Calculated properties

| crystal | space group | system | experiment | functional | remark | result |
|---|---|---|---|---|---|---|
| rhombohedral Zr₃Si₃N₈ | R3̄m | - | - | GGA-PBE | - | volume 11 Å³ per atom |
| monoclinic In₈P₇As | Cm | -1% isotropic strain within the (010) plane | - | r²SCAN | - | unit-cell parameter a 14.38 angstrom; unit-cell edge length b 8.446 angstrom; lattice constant c 7.189 angstrom; crystal density 4.884 g/cm^3; mean NN distance 2.546 angstrom; shortest P nearest-neighbour distance 2.537 angstrom |
| anatase TiO₂ | I4₁/amd | - | smallest direct gap 3.98 eV (anatase, experiment quoted from earlier work) | PBE0 | - | calculated minimum direct band gap 4.728 eV |
| rhombohedral CoCu | R3̄m | - | - | TPSS | - | largest local magnetic moment (spin contribution) 1.610 Bohr magnetons |
| β-InSe | P63/mmc | - | InSe (R3m): formation enthalpy -118 kJ/mol (at 298 K) | PBE+D3(BJ) | - | E_form -0.5 eV per atom |
| paraelectric LiNbO₃ | - | (112̄0) biaxial strain, ε_∥ = +1.5%, ε_⊥ = 0 | unstrained LiNbO3 (R3c): smallest direct gap 3.8 eV (single crystal, optical absorption) | GGA-PBE | - | calculated minimum direct band gap 2.558 eV |
| orthorhombic GeTiO₄ | Pmn2₁ | - | - | rigid-ion Morse (force field) | - | volume 10 Å³ per atom |
| chalcopyrite CuGaSe₂ | - | +2% isotropic strain within the (001) plane | unstrained CuGaSe2 (I-42d): volume 21.76 Å³/atom (293 K, diffraction) | MACE-MPA-0 (machine-learned potential) | - | volume 23 Å³ per atom |
| trigonal WReSe₃Te | P3m1 | - | - | LDA | - | density of states within about 0.2 eV of the Fermi energy 0.413 states/eV per atom |
| orthorhombic Lu₃ScV₄O₁₆ | C222 | - | - | PBE+U | - | volume 13 Å³ per atom |
| orthorhombic FeCo₃ | Pmmm | uniaxial strain ∥ [010]: +2% | - | GGA-PBEsol | - | density of states within about 0.2 eV of the Fermi energy 1.004 states/eV per atom; mean carrier speed at the Fermi energy 3.070 10⁵ m/s; spin polarisation near the Fermi level -56.73 %; largest local magnetic moment (spin contribution) 2.442 Bohr magnetons; strain energy 1.935 meV/atom; uniaxial tensile stress (negative in compression) 3.117 GPa |
| WHf4C5 | R-3m | - | - | SevenNet-0 (machine-learned potential) | - | incompressibility 270 GPa |
| Pu2C3-type La₂C₃ | - | -1.5% [111] uniaxial strain, lateral dimensions fixed | - | GGA-PBEsol | doubtful: the cells may differ in a second way, such as a distortion that only some of them made, so their differences needn't come from the stated change | density of states within about 0.4 eV of the Fermi energy 0.499 states/eV per atom |
| orthorhombic GaB₇N₈ | Imm2 | at 1 GPa | - | GFN1-xTB (tight binding) | - | volume 10 Å³ per atom |
| monoclinic Ni₃Au₄ | Cm | in the ferromagnetic phase | - | GGA-PBEsol | - | density of states within about 0.4 eV of the Fermi energy 1.155 states/eV per atom; spin polarisation near the Fermi level -36.35 %; largest local magnetic moment (spin contribution) 0.468 Bohr magnetons |
| orthorhombic Mo₃SnS₈ | Imm2 | +1.5% isotropic strain within the (010) plane | - | PBE+D3(BJ) | - | longest S–X distance (X = first-shell neighbor) 2.599 angstrom; strain perpendicular to the (010) plane -0.730 % |